Calculated properties

Task: estimate the HSE06 result for cubic PtGeTe [P2_13].
Answer: theoretical band gap 0.52 eV

Q: What does DD-r2SCANH with spin-orbit coupling give for monoclinic Zn3Ta2O8 [C2/c]?
A: The theoretical band gap is 6.43 eV.
Experiment gives it a band gap of 4.5 eV (powder, UV-Vis diffuse reflectance).

Q: What does HSE06 give for tetragonal Li2GeN2 [I-42d]?
A: The theoretical band gap is 4.37 eV.

Q: What does r²SCAN give for orthorhombic Er3Pd4Al4 [Immm] (remark: 4f levels left out)?
A: The theoretical band gap is 0.00 eV.

Q: What does HSE06 give for monoclinic In2TeSe4 [C2/m]?
A: The theoretical band gap is 1.34 eV.

Q: What does r²SCAN give for tetragonal Y4ZrN5 [I4/m]?
A: The theoretical band gap is 0.00 eV.

Task: estimate the r2SCANh result for Mn3WO6 [R-3].
Answer: theoretical band gap 2.52 eV

Q: What does HSE06 give for monoclinic InAsSe [C2/m]?
A: The theoretical band gap is 0.76 eV.

Task: estimate the HSE06 result for orthorhombic Ba3MoN4 [Pbca].
Answer: theoretical band gap 2.80 eV

Task: estimate the HSE06 result for rhombohedral Sc2CO [R-3m].
Answer: theoretical band gap 0.39 eV

Task: estimate the r²SCAN result for TlCu3S3 [Pm-3n].
Answer: theoretical band gap 0.00 eV

Task: estimate the r2SCAN+U result for rutile GeO2.
Answer: theoretical band gap 2.51 eV
In experiments on it, the band gap is 4.68 eV (rutile, 10 K, optical absorption).

Task: estimate the HSE06 result for rhombohedral Bi2SnTe4 [R-3m] (remark: without spin-orbit coupling).
Answer: theoretical band gap 0.65 eV

Q: What does HSE06 give for rhombohedral ScSb3Te6 [R-3m]?
A: The theoretical band gap is 0.98 eV.

Q: What does HSE06 give for rhombohedral CaBi2Te4 [R-3m]?
A: The theoretical band gap is 1.42 eV.

Q: What does HSE06 give for orthorhombic Sr2BN2F [Pnma]?
A: The theoretical band gap is 3.74 eV.

Task: estimate the HSE06 result for triclinic Cu8Ga7BO16 [P1].
Answer: theoretical band gap 1.57 eV

Task: estimate the r2SCANh result for orthorhombic Mg2CdS3 [Fdd2].
Answer: theoretical band gap 3.68 eV

Q: What does GW (G₀W₀@r2SCAN) give for monoclinic Mg2InPN4 [Pc] (start: r²SCAN)?
A: The theoretical band gap is 3.99 eV.

Q: What does B3LYP give for monoclinic Ba7GaTa16O48 [Cm]?
A: The theoretical band gap is 1.97 eV.

Q: What does HSE06 give for trigonal BaZrTeO6 [P-31c]?
A: The theoretical band gap is 4.66 eV.

Task: estimate the HSE06 result for CuZnAuSnS4 [I-4].
Answer: theoretical band gap 0.95 eV

Task: estimate the r2SCANh result for tetragonal ZnGa2GeN4 [I-42m].
Answer: theoretical band gap 2.88 eV
Experiment gives ZnGa2GeN4 (alloy, P63mc) a band gap of 3.02 eV.

Q: What does r²SCAN give for monoclinic Er5Rh2O12 [C2/m] (remark: 4f levels left out)?
A: The theoretical band gap is 0.00 eV.